rSCAN predicts that ordered ZnS0.5Se0.5 in P3m1 (-1% biaxial strain in the (0001) plane) has a calculated bandgap energy of 2.14 eV.
DFT (LDA) gives cubic boron nitride (at 2 GPa) a calculated bandgap energy of 4.37 eV. In the lab, BN (zincblende, F-43m) at ambient pressure shows a band gap of 6.17 eV.
PBE+D3(BJ) gives wurtzite zinc monoxide (+3.6% biaxial strain in the (0001) plane) a calculated bandgap energy of 1.03 eV. Experiment gives unstrained ZnO (wurtzite, P63mc) a band gap of 3.37 eV.
DFT-HSE06 predicts that Ga1 N3 Sc2 in P-3m1 has a calculated bandgap energy of 1.88 eV.
DFT-r2SCAN predicts that rhombohedral BaTiO3 in R3m (-1.5% uniaxial strain along [0001]) has a calculated bandgap energy of 2.67 eV. When unstrained BaTiO3 (P4mm) is measured, the band gap is 3.15 eV.
DFT-PBEsol predicts that LaAs in Fm-3m (on the lattice of LaP) has a calculated bandgap energy of 0.00 eV.
DFT (LDA) predicts that Mg1 Sr1 in Pm-3m has a calculated bandgap energy of 0.00 eV.
r2SCAN+rVV10 predicts that Ni1 Sc1 in Pm-3m (at 12 GPa) has a calculated bandgap energy of 0.00 eV.
DFT-PBEsol gives ferroelectric sodium nitrite (-0.5% biaxial strain in the (010) plane) a calculated bandgap energy of 2.38 eV. Measurements on unstrained NaNO2 (Imm2) find an optical gap of 3.22 eV (77 K, optical absorption onset).
B3LYP gives galena (lead monosulfide) in Fm-3m (+3.6% biaxial strain in the (001) plane) a calculated bandgap energy of 1.62 eV. In the lab, unstrained PbS (galena, Fm-3m) shows a band gap of 0.4 eV.
AM05 gives C1 Nb1 Zr1 in R3m (on the lattice of TiNbC) a calculated bandgap energy of 0.00 eV.
LDA (VWN) predicts that antifluorite dimagnesium germanide in Fm-3m (remark: doubtful: the gap is so narrow that the bands may be crossed or inverted) has a calculated bandgap energy of 0.13 eV. In the lab, it shows a band gap of 0.54 eV (polycrystal).
DFT-PBEsol predicts that zinc-blende Si0.5Ge0.5 (at 0.5 GPa) has a calculated bandgap energy of 0.46 eV. Measurements on Si0.5Ge0.5 (alloy, amorphous) find an optical gap of 1.45 eV (film, hydrogenated a-Si,Ge:H, about 50 at.% Ge, glow discharge, Tauc plot).
DFT-HSE06 predicts that zinc-blende ZnTe has a calculated bandgap energy of 2.26 eV. In the lab, it shows a band gap of 2.25 eV (zinc blende).
GW (G0W0@PBEsol) gives 2H-stannic sulfide in P-3m1 a calculated bandgap energy of 1.95 eV. In the lab, it shows a band gap of 2.22 eV (single crystal, n-type, grown by chlorine vapor transport).
RPBE gives TaVN in P3m1 a calculated bandgap energy of 0.00 eV.
r2SCAN+rVV10 gives beta-BaCu2S2 a calculated bandgap energy of 0.71 eV. In the lab, BaCu2S2 (phase not stated) shows a band gap of 2.3 eV.
PBE0@PBE gives 6H-carborundum (+3% uniaxial strain along [0001], other dimensions held) a calculated bandgap energy of 3.44 eV. In the lab, unstrained SiC (6H, P63mc) shows a band gap of 3.0 eV (298 K).
DFT-PBEsol predicts that C2 Hf1 Si1 in P-4m2 (on the lattice of GeSiC2) has a calculated bandgap energy of 0.00 eV.
PBE0@PBE predicts that ordered K2Te0.25Se0.75 in Pm-3m has a calculated bandgap energy of 3.64 eV.
HSE06@PBE gives cubic diamond (carbon) (at 10 GPa) a calculated bandgap energy of 5.34 eV. As measured, C (diamond, Fd-3m) at ambient pressure has a band gap of 5.5 eV.
GW (G0W0@PBE) predicts that hexagonal diamond elemental silicon has a calculated bandgap energy of 0.96 eV. When it is measured, the band gap is 1.2 eV (4-layer polytype, optical transmission).
WC predicts that Al1 B1 P2 in P3m1 has a calculated bandgap energy of 0.30 eV.
WC gives B2 AlPt in Pm-3m a calculated bandgap energy of 0.00 eV. In experiments on AlPt (P213), the band gap is 0 eV (a metal, no gap).
HSE06@PBE gives cubic potassium metatantalate (-0.75% biaxial strain in the (001) plane) a calculated bandgap energy of 3.96 eV. In the lab, unstrained KTaO3 (cubic perovskite, Pm-3m) shows a band gap of 3.62 eV (286 K, second of two analyses of same data, Faraday effect).
PBE0 predicts that zinc-blende mercury(II) selenide in F-43m (at 2 GPa) (remark: doubtful: the k-mesh, or the interpolation on it, may be too coarse) has a calculated bandgap energy of 0.54 eV. Measurements on HgSe (F-43m) at ambient pressure find a band gap of 0.0 eV (zero-gap material).
GW (G0W0@PBEsol) predicts that B1 In1 N2 in P-4m2 (+1% biaxial strain in the (001) plane) has a calculated bandgap energy of 1.67 eV.
DFT-PBEsol predicts that Mo3NbN4 in P4/mmm (on the lattice of Ti3NbN4) has a calculated bandgap energy of 0.00 eV.
DFT-PBE predicts that hexagonal trilithium antimonide has a calculated bandgap energy of 0.51 eV. Experiment gives it a band gap of 1.0 eV (α, Na3As type, thermal gap, approximate).
HSE06@PBE predicts that LiBGeO4 in I-4 (at 3 GPa) has a calculated bandgap energy of 6.81 eV.
DFT-PBE gives ordered Zr0.5Hf0.5C in P4/mmm a calculated bandgap energy of 0.00 eV.
DFT-PBE predicts that ordered Sc0.5Ga0.25Al0.25N in R3m (on the lattice of Sc2InAlN4) has a calculated bandgap energy of 0.81 eV.